With HSE06, we obtain for the (010) face of SrAuIn (Pnma) (9.5 Å slab) (remark: doubtful: it includes the strain energy of another functional's geometry) a surface energy of 0.74 J/m2.
With HSE06, we obtain for Cd2SnO4 (Pbam) a lattice constant a of 5.568 Å, a lattice constant b of 9.969 Å, a lattice constant c of 3.194 Å, a density of 7.634 g/cm³, a mean distance to the nearest neighbour of 2.123 Å and a mean distance from Cd to its 6 nearest neighbours of 2.345 Å. When it is measured, a = 5.546, b = 9.888, c = 3.193 Å (diffraction, on the paper's own axes).
With optB88-vdW, we obtain for Mg2Si3O8 (C2/m) a mean electron mass of 0.41 m_e.
With r2SCAN, we obtain for substitutional Bi on the Te site (Bi_Te) (site 1 of 7) in Cd6HgTe7 (P1) (1 in every 14 substituted) a theoretical widest gap near the Fermi level of 0.548 eV and a theoretical gap between filled and empty levels of 0.000 eV.
With PBEsol, we obtain for substitutional La on the Ca site (La_Ca) in Ca2TeF2 (I4/mmm) (1 in every 10 substituted) a substitution energy of 0.97 eV.
Calculations on the (11-20) face of ordered Sc0.2In0.6Ga0.2N (R3m) (5.2 Å slab) with PBEsol yield a surface energy of 1.52 J/m2.
Calculations on the (110) surface of VTc (Pm-3m) (4.2 Å film) with r2SCAN yield a density of states within about 0.2 eV of the Fermi level of 1.000 states/eV per atom.
With r2SCAN+rVV10, we obtain for the (110) surface of HfMnIr2 (Fm-3m) (6.7 Å film) a density of states within about 0.2 eV of the Fermi level of 0.623 states/eV per atom, a spin polarisation near the Fermi level of 16.00 % and a largest spin moment on one atom of 4.269 μB.
Calculations on substitutional Zn on the Ga site (Zn_Ga) (site 1 of 3) in Ga3Al5N7As (Cm) (1 in every 6 substituted) with PET-OMat-S (machine-learned potential) yield a substitution energy of 0.35 eV.
With PBEsol, we obtain for RuCrP2 (Pmc21) a volume of 12.4 Å³/atom.
Calculations on substitutional Au on the Be site (Au_Be) in behoite (BeH2O2) (1 in every 8 substituted) with mBJ yield a net spin moment of the cell of 1 μB and a largest spin moment on one atom of 0.540 μB.
Calculations on the (10-10) face of Pb5SnS4Se2 (P-3m1) (3.6 Å slab) with MS2 (remark: doubtful: it includes the strain energy of another functional's geometry) yield a surface energy of 0.52 J/m2.
With r2SCAN, we obtain for BaAgCuS2 (Cmme) a volume of 22.0 Å³/atom.
Calculations on the (010) face of α-osmium tetraphosphide (P21/c) (4.7 Å slab) with MACE-MPA-0 (machine-learned potential) yield a surface energy of 1.29 J/m2.
Calculations on KTbS2 (R-3m) with HISS (remark: doubtful: the k-points may have missed a band edge, or a crossing of bands) yield a theoretical band gap of 3.56 eV.
With rev-vdW-DF2, we obtain for Sn substituting for Nb in a sheet of PdNb2Te6 (1 in 6) a density of states within about 0.4 eV of the Fermi level of 0.403 states/eV per atom.
Calculations on a neutral Ga vacancy (V_Ga) (next to 2 Ga) in La3Ga3Al (P-1) (28-atom supercell) with HSEsol yield a density of states within about 0.4 eV of the Fermi level of 0.618 states/eV per atom.
Calculations on In4Sn4Bi3Sb (P-43m) with HSEsol yield a theoretical band gap of 0.00 eV.
Calculations on a neutral Al vacancy (V_Al) (site 3 of 4) in InAl2PAs2 (P3m1) (relative to the pure elements, supercell of 48 atoms) with r2SCAN (remark: doubtful) yield a defect formation energy of 4.68 eV.
With vdW-DF3-opt1, we obtain for Pd6AuZn2 (Fmmm) a density of states within about 0.2 eV of the Fermi level of 0.560 states/eV per atom.
Calculations on substitutional Si on the Se site (Si_Se) (site 1 of 2) in 4Hb-tantalum diselenide (P63/mmc) (1 in every 24 substituted) with SCAN+rVV10 yield a density of states within about 0.4 eV of the Fermi level of 0.511 states/eV per atom.
Calculations on the (0001) surface of HfGe2 (P6222) (21.0 Å film) with r2SCAN+SOC yield a work function of 3.77 eV.
Calculations on Ti3Rh4Pd (P4/mmm) with WC (remark: doubtful: the average over energy may be far from the value at the Fermi level itself, and can even change the other way) yield a density of states within about 0.4 eV of the Fermi level of 0.648 states/eV per atom.
Calculations on Ge3Sn3Si2 (Cm) with r2SCAN yield a lattice constant a of 8.404 Å, a lattice constant b of 8.416 Å, a lattice constant c of 7.266 Å, a density of 4.985 g/cm³, a mean distance to the nearest neighbour of 2.479 Å and a β of the conventional cell of 125.2 °.